Calculated properties

Al3B2As5 [R3m, #160], with the lattice vectors of Ga3B2As5
functional: DFT (PBEsol)
theoretical band gap: 0.43 eV

ZrS2 [R-3m, #166]
functional: rev-vdW-DF2
theoretical band gap: 0.69 eV
experiment: ZrS2 (1T, P-3m1): band gap 1.68 eV

BaSnS2 [Pm, #6]
functional: DD-PBE0+SOC
theoretical band gap: 1.33 eV
experiment: BaSnS2 (monoclinic, P21/c): band gap 2.4 eV

SrHg2Al2 [Fmmm, #69]
functional: HSE06 hybrid DFT
theoretical band gap: 0.00 eV

BaLaCu2Bi2 [P-3m1, #164]
functional: DFT-LDA
theoretical band gap: 0.00 eV

CuGa3As2Te2 [P-4m2, #115]
functional: HSE06 hybrid DFT
theoretical band gap: 0.95 eV

Rb2NaInI4 [P2/m, #10], -0.75% (100) biaxial strain
functional: HSE06 hybrid DFT
theoretical band gap: 3.46 eV

CsKAgSb [P21/m, #11], -2.4% (001) biaxial strain
functional: HSE06 hybrid DFT
theoretical band gap: 1.55 eV

PdTe2 [P-3m1]
functional: HSE06 hybrid DFT
theoretical band gap: 0.00 eV
experiment: band gap 0 eV (a metal, no gap)

In2GaAs2Sb [P1, #1]
functional: r2SCAN meta-GGA
theoretical band gap: 0.00 eV

ScGa2AlN4 [P2/m]
functional: HSE06 hybrid DFT
theoretical band gap: 2.55 eV

Cs2AgIrCl6 [Fm-3m]
functional: HSE06 hybrid DFT
theoretical band gap: 2.17 eV